Calculated properties

According to r²SCAN with HSE06 band edges, a v$_{O}$ center in Ag1 O2 Pt1 [P2/m] (2m site at (0.27, 0, 0.37)) has a photoluminescence linewidth at 300 K for recombination of a valence-band hole with the defect in charge state -1 of 0.28 eV.

According to r²SCAN+rVV10 with HSE06 band edges, a v$_{In}$ center in Al1 Cu2 In1 Te4 [I$\bar{4}$] (growth conditions most conducive to defect formation) (remark: further charges may be stable) has a formation energy E$_{f}$ of the defect with charge 0 for a Fermi level at the top of the valence band of 2.29 eV, a formation energy E$_{f}$ of the defect with charge -1 for a Fermi level at the top of the valence band of 2.34 eV, a formation energy E$_{f}$ of the defect with charge -2 for a Fermi level at the top of the valence band of 2.71 eV and a formation energy E$_{f}$ of the defect with charge -3 for a Fermi level at the top of the valence band of 3.45 eV.

According to r2SCAN, Al6 Ru1 [Cmcm] has an average volume per atom of 15.5 Å³/atom.

According to r2SCAN, the (1 0 0) surface plane of F6 Ge1 Sn1 [Fm$\bar{3}$m] (outermost layer F, subsurface SnGeF$_{4}$) has an E$_{SS}$ − E$_{V}$ (filled surface states) of 0.24 eV and a mean in-plane tensile surface stress of 0.8 N/m.

At the HSE06 level, a v$_{Al}$ center in Al1 As1 Se1 Zn1 [R3m] shows a transition level ε(0/−) measured from the VBM of 0.84 eV, a transition level ε(0/−) measured down from the CBM of 1.58 eV, a transition level ε(−/2−) measured from the VBM of 1.13 eV, a transition level ε(−/2−) measured down from the CBM of 1.28 eV, a transition level ε(2−/3−) measured from the VBM of 1.75 eV and a transition level ε(2−/3−) measured down from the CBM of 0.67 eV.

At the r²SCAN with HSE06 band edges level, a N$_{O}$ center in Al1 O4 Ta1 [C2/m] (Wyckoff 4i, x = 0.36, y = 0, z = 0.3, growth conditions giving the defect its lowest formation energy) (remark: further charges may be stable) shows a formation energy E$_{f}$ of the defect with charge 0 for a Fermi level at the top of the valence band of 2.45 eV and a formation energy E$_{f}$ of the defect with charge -1 for a Fermi level at the top of the valence band of 4.86 eV.

According to HSE06, Ta on Hf's site in HfS2 [P63/mmc] (remark: further charges may be stable) has a transition level ε(+/0) measured from the VBM of 1.37 eV and a transition level ε(+/0) measured down from the CBM of 0.51 eV.

At the r2SCAN level, Ga3 O7 P1 [R3m] shows a nearest-neighbour bond length d(P–O) of 1.52 Å and a nearest-neighbour bond length d(Ga–O) of 1.86 Å.

According to r²SCAN+rVV10, the (1 1 $\bar{1}$) surface plane of K3 S11 Ta2 [C2/c] (outermost layer KS, subsurface KS and S) has an outward relaxation of surface S atoms relative to the slab center of 0.01 Å and an outward relaxation of surface K atoms relative to the slab center of -0.17 Å.

At the HSE06 level, a Mg$_{Hf}$-Sn$_{Hf}$ pair in baddeleyite-type HfO$_{2}$ (remark: the host may rearrange around Mg_Hf–Sn_Hf(+2); shallow levels aren't counted) shows an upper limit of the stable charge-state range of 2 e.

According to HSE06, a Zr$_{La}$ center in La1 O4 V1 [P2$_{1}$/c] has a transition level ε(+/0) measured from the VBM of 3.59 eV and a transition level ε(+/0) measured down from the CBM of 1.56 eV.

At the r²SCAN with HSE06 band edges level, a Zr$_{Pr}$ center in O2 Pr2 Te1 [I4/mmm] (remark: further charges may be stable) shows a zero-phonon line (ZPL) for hole capture at q = 0 of 1.61 eV, a relaxation energy E$_{rel}$ (hole capture, initial charge 0) of 0.41 eV, an average phonon energy for hole capture in charge state 0 of 50 meV, a classical activation barrier to radiationless hole capture at a centre of charge 0 of 0.88 eV, a PL band maximum ħω_max for radiative capture of a VBM hole in charge state 0 of 1.20 eV and a photoluminescence linewidth at 300 K for recombination of a valence-band hole with the defect in charge state 0 of 0.39 eV.

At the r2SCAN level, the (0 3 1) surface plane of Hf2 In3 Ir2 Ti1 [Amm2] (outermost layer half a layer of In, subsurface Ir and, on the other side, outermost layer half a layer of In, subsurface In) shows a mean specific surface energy of 1.74 J/m² and an average of the principal surface stresses (mean of both faces, tension positive) of 2.2 N/m.

According to HSE06, the (110) surface of Ag3InGa2Se6 [I-4] (ending in Se over Ag3Ga3Se4, from the bulk band edges) has an E$_{vac}$ − E$_{VBM}$ of 6.03 eV.

According to r²SCAN with HSE06 band edges, Sr vacancy in Sr2ZnO3 [Pnma] (site 4c at 0.22 0.25 0.95) has an emission FWHM at 300 K for electron capture in charge state -1 of 0.57 eV.

According to r²SCAN+rVV10, the (2 0 $\bar{1}$) surface plane of Ba2 Ca1 Se4 Sr1 [P2/m] (outermost layer half a layer of Ba, subsurface Se) has a mean in-plane tensile surface stress of 0.3 N/m.

According to r²SCAN with HSE06 band edges, a H$_{i}$ center in NbFeSb half-Heusler has a transition level ε(+/0) measured from the VBM of 1.26 eV and a transition level ε(+/0) measured down from the CBM of 0.00 eV.

At the HSE06 level, a random alloy of LaY0.5In0.5O3 [Pnma] shows a calculated bandgap of 5.25 eV.

According to r²SCAN+rVV10, the (001) surface of La4B4Br5 [C2/m] (ending in half a plane of Br over Br and La) has an outward relaxation of surface Br atoms relative to the slab center of 0.07 Å.

According to r²SCAN+U, In2 O5 V1 [Pna2$_{1}$] has an average volume per atom of 11.7 Å³/atom. Experimentally, In2 O5 V1 (Pnma) has a volume of 11.62 Å³/atom (diffraction).

According to r²SCAN+rVV10 with HSE06 band edges, a Sb$_{Al}$ center in Al1 Ga1 Sb2 [R3m] has a zero-phonon line energy E$_{ZPL}$ for capture of an electron by the defect with charge +2 of 0.59 eV, a relaxation energy for electron capture in charge state +2 of 0.12 eV, a mean phonon energy ħω for electron capture at q = +2 of 21 meV, a lower bound on the HR factor for electron capture at charge +2 of 5.8, a classical nonradiative multiphonon (NMP) barrier for electron capture in charge state +2 of 0.46 eV and a PL peak position for radiative electron capture by the +2 charge state of 0.47 eV.

According to r2SCAN, C5 Ta2 Ti4 [C2/m] has an average volume per atom of 11.4 Å³/atom.

At the PBE0 level, a Li$_{Zn}$-v$_{Ga}$ pair in Ga1 In1 O4 Zn1 [P2/m] (ordered mixed crystal) (remark: the host may rearrange around Li_Zn–v_Ga(-1); Li_Zn–v_Ga(-3) can rearrange into a lower defect; Li_Zn–v_Ga can rearrange into a lower defect) shows a transition level ε(−/3−) measured from the VBM of 2.45 eV.

At the r²SCAN with HSE06 band edges level, P vacancy in AlGeP [P3m1] (site 1c at 2/3 1/3 0.41) shows an unpaired-electron count n$_{unp}$ at a net charge of +1 of 0.00, an unpaired-electron count n$_{unp}$ at a net charge of 0 of 1 and an unpaired-electron count n$_{unp}$ at a net charge of -1 of 0.00.

At the r2SCAN level, the (0 1 0) surface plane of Al1 Ga3 N4 [Pm] (outermost layer GaAlN$_{2}$, subsurface Ga$_{2}$N$_{2}$, from the bulk band edges) shows an EA of 3.09 eV.

According to r²SCAN+rVV10 with HSE06 band edges, Se vacancy in Sb2TeSe2 [R3m] (site 3a at 0 0 0.83) (remark: further charges may be stable) has a transition level ε(2+/0) measured from the VBM of 0.48 eV and a transition level ε(2+/0) measured down from the CBM of 0.16 eV.

At the r²SCAN with HSE06 band edges level, F_S in stannite CZGeS [I-42m] shows a transition level ε(+/−) measured from the VBM of 0.85 eV and a transition level ε(+/−) measured down from the CBM of 0.79 eV.

According to r²SCAN+rVV10, the (1 1 0) surface plane of Cu2 Se1 Sn1 Te3 Zn1 [Cm] (outermost layer half a layer of Te, subsurface Zn) has an electron work function of 5.08 eV.

At the r2SCAN level, the (1 0 0) surface plane of Ge1 Pt1 Se1 [Pca2$_{1}$] (outermost layer GeSe, subsurface Pt) shows a surface energy γ of 1.15 J/m².

At the r2SCAN level, a dilute B$_{Ge}$ center in L12 Ni$_{3}$Ge (remark: with a chemical potential of -0.98 eV for the replaced atom) shows a ΔH$_{sol}$ (elemental solute reference) of 0.88 eV.

At the r2SCAN level, the (2 0 $\bar{1}$) surface plane of Al1 Sr3 Zn3 [C2/m] (outermost layer Sr, subsurface 2 Sr) shows a mean in-plane tensile surface stress of 0.7 N/m.

At the r²SCAN with HSE06 band edges level, a F$_{O}$ center in B1 Bi3 O9 Te1 [P6$_{3}$] (6c site at fractional coordinates (0.21, 0.75, 0.34), growth optimized for forming this defect) shows an E$_{form}$ (E$_{F}$ at midgap) of 0.55 eV.